First-principles data

Crystal	Space group	Case	Theory	Result	measured
antifluorite K2O	Fm-3m	+1.6% uniaxial strain along [111], other dimensions held	DFT (PBEsol)	lowest optical phonon frequency at Γ (imaginary shown as negative) 152.4 cm^-1; mean high-frequency relative permittivity 3.210; n∞ (orientational average) 1.792; birefringence Δn (ne − no) -0.003	-
Pb4Zn4S7Se	Cm	-	PET-OMat-S (machine-learned potential)	lowest optical phonon frequency at Γ (imaginary shown as negative) 37.16 cm^-1	-
NaCl-type KI	-	-1.5% uniaxial strain along [110]	PBEsol+D3(BJ)	lowest optical phonon frequency at Γ (imaginary shown as negative) 116.8 cm^-1; mean high-frequency relative permittivity 3.087; n∞ (orientational average) 1.757	unstrained KI (Fm-3m): electronic permittivity = 2.7; unstrained KI (cubic, Fm-3m): refractive index = 1.677 (at 589 nm, 298 K)
HfNb	P21/m	-	PET-OMat-S (machine-learned potential)	lowest optical phonon frequency at Γ (imaginary shown as negative) 67.00 cm^-1	-
Cu2SSe	P-6m2	-	SevenNet-0 (machine-learned potential)	lowest optical phonon frequency at Γ (imaginary shown as negative) -74.13 cm^-1	-
antifluorite Mg2Pb	-	-2% uniaxial strain along [110]	EAM (force field)	lowest optical phonon frequency at Γ (imaginary shown as negative) 152.3 cm^-1	-
Ti2CdPb	Pmmm	-1.5% biaxial strain in the (001) plane	DFT (PBE)	lowest optical phonon frequency at Γ (imaginary shown as negative) 71.37 cm^-1	-
La3TiAl2O9	Cmmm	-	SevenNet-0 (machine-learned potential)	lowest optical phonon frequency at Γ (imaginary shown as negative) -59.98 cm^-1	-
HfZrN2	P4/mmm	-	rev-vdW-DF2	lowest optical phonon frequency at Γ (imaginary shown as negative) 174.6 cm^-1	-
InGa2P2As	Imm2	-	GFN1-xTB (tight binding)	lowest optical phonon frequency at Γ (imaginary shown as negative) 50.46 cm^-1	-
TaNbC2	C2/m	-	MACE-MPA-0 (machine-learned potential)	lowest optical phonon frequency at Γ (imaginary shown as negative) 94.22 cm^-1	-
Co2AlCu	P-6m2	-	MACE-MPA-0 (machine-learned potential)	lowest optical phonon frequency at Γ (imaginary shown as negative) 101.3 cm^-1	-
Ba2PbGeO6	P4/mmm	-	MACE-MPA-0 (machine-learned potential)	lowest optical phonon frequency at Γ (imaginary shown as negative) -263.9 cm^-1	-
KGaSe2	I-42d	-	PET-OMat-S (machine-learned potential)	lowest optical phonon frequency at Γ (imaginary shown as negative) 42.75 cm^-1	-
CdGaAlSe4	I-4	-	r2SCAN meta-GGA	lowest optical phonon frequency at Γ (imaginary shown as negative) 64.78 cm^-1; mean high-frequency relative permittivity 5.971; n∞ (orientational average) 2.444; birefringence Δn (ne − no) 0.005	-
AgTlGe2O6	R-3	-	SevenNet-0 (machine-learned potential)	lowest optical phonon frequency at Γ (imaginary shown as negative) 20.30 cm^-1	-
Na2Cd3Te4	P-43m	-	PET-OMat-S (machine-learned potential)	lowest optical phonon frequency at Γ (imaginary shown as negative) 34.14 cm^-1	-
NaNbS2	P63/mmc	-	r2SCAN meta-GGA	lowest optical phonon frequency at Γ (imaginary shown as negative) 55.58 cm^-1	-
C	-	free-standing 2D crystal, +2% uniaxial strain in its plane, at right angles to a shortest lattice vector	non-SCC DFTB+LJ (tight binding)	lowest optical phonon frequency at Γ (imaginary shown as negative) 839.9 cm^-1	-
HfSiO4	F-43m	-	RPBE	lowest optical phonon frequency at Γ (imaginary shown as negative) 27.80 cm^-1	-
Na2PbClF6	Fm-3m	-	DFT (PBEsol)	lowest optical phonon frequency at Γ (imaginary shown as negative) -115.8 cm^-1	-
Na2SnO3	Cmcm	-	DFT (PBEsol)	lowest optical phonon frequency at Γ (imaginary shown as negative) 106.1 cm^-1; mean high-frequency relative permittivity 3.256; n∞ (orientational average) 1.804	-
CdZn5S5Se	P3m1	-	MACE-MPA-0 (machine-learned potential)	lowest optical phonon frequency at Γ (imaginary shown as negative) 32.77 cm^-1	-
PbZnS2	P-6m2	-	DFT-LDA	lowest optical phonon frequency at Γ (imaginary shown as negative) -43.33 cm^-1	-